Calculated properties

According to DFT (PBEsol), ordered Sn₀.₅Si₀.₅O₂ (Pc) (uniaxially strained by +1% along [010]) has a lattice constant a of 5.228 Å, a lattice constant b of 5.378 Å, a lattice constant c of 9.079 Å, a density of 3.353 g/cm³, a mean distance to the nearest neighbour of 1.686 Å and a shortest distance from Sn to its first shell of neighbours of 1.939 Å. At the DFT (PBE) level, Ta₂AgLaO₇ (I4̄m2) (uniaxially strained by -2% along [110]) shows a lattice constant a of 3.892 Å, a lattice constant c of 21.91 Å, a density of 7.215 g/cm³, a mean distance to the nearest neighbour of 2.053 Å, a shortest distance from O to its first shell of neighbours of 1.811 Å and a longest distance from O to its first shell of neighbours of 2.297 Å. According to r2SCAN meta-GGA, InZr₂C MAX phase (P6₃/mmc) (under biaxial strain of +2% in the (0001) plane) has a lattice constant a of 3.429 Å, a lattice constant c of 14.89 Å, a density of 6.775 g/cm³, a mean distance to the nearest neighbour of 2.542 Å, a shortest distance from In to its first shell of neighbours of 3.189 Å and a longest distance from In to its first shell of neighbours of 3.429 Å. In the lab, unstrained InZr2C (P63/mmc) shows a = 3.349 Å (powder, X-ray diffraction) and a density of 7.1 g/cm³ (theoretical density from lattice parameters). According to DFT (PBEsol), strontium titanium trioxide (SrTiO₃) (P6₃/mmc) (under biaxial strain of +1.2% in the (0001) plane) has a lattice constant a of 5.616 Å, a lattice constant c of 13.60 Å, a density of 4.923 g/cm³, a mean distance to the nearest neighbour of 2.081 Å, a shortest distance from Ti to its first shell of neighbours of 1.902 Å and a longest distance from Ti to its first shell of neighbours of 2.010 Å. As measured, unstrained SrTiO3 (cubic, Pm-3m) has a density of 5.1 g/cm³ (298 K). According to DFT (PBEsol), Zr₂VTaSi₄ (Pmmm) (at a pressure of 2.5 GPa) has a lattice constant a of 3.632 Å, a lattice constant b of 4.504 Å, a lattice constant c of 7.553 Å, a density of 7.077 g/cm³, a mean distance to the nearest neighbour of 2.577 Å and a mean distance from the V site to its 4 nearest neighbours of 2.510 Å. According to DFT (PBEsol), HgCa₂Sb (Fm3̄m) has a lattice constant a of 7.553 Å, a density of 6.204 g/cm³, a mean distance to the nearest neighbour of 3.271 Å, a shortest distance from Ca to its first shell of neighbours of 3.271 Å and a longest distance from Ca to its first shell of neighbours of 3.271 Å. At the DFT (PBEsol) level, Bi2WO6 (Aea2) (-0.8% uniaxial strain along [001]) shows a lattice constant a of 5.481 Å, a lattice constant b of 16.50 Å, a lattice constant c of 5.432 Å, a density of 9.436 g/cm³, a mean distance to the nearest neighbour of 1.998 Å and a shortest distance from W to its first shell of neighbours of 1.804 Å. Measurements on Bi2WO6 (Aea2) find a = 5.461 Å (nanostructure, powder XRD, on the paper's own axes). Measurements on unstrained Bi2WO6 (Pca21) find a density of 9.5 g/cm³. At the DFT (PBEsol) level, costibite CoSbS (Pmn21) (-1% biaxial strain in the (100) plane) shows a lattice constant a of 3.611 Å, a lattice constant b of 4.739 Å, a lattice constant c of 5.697 Å, a density of 7.247 g/cm³, a mean distance to the nearest neighbour of 2.298 Å and a shortest distance from Sb to its first shell of neighbours of 2.438 Å. Experiment gives CoSbS (Pmn21) a = 3.608, b = 4.873, c = 5.852 Å (diffraction, on the paper's own axes). Experiment gives unstrained CoSbS (marcasite type, Pmn21) a density of 6.87 g/cm³ (298 K, ordered, mineral costibite, X-ray density).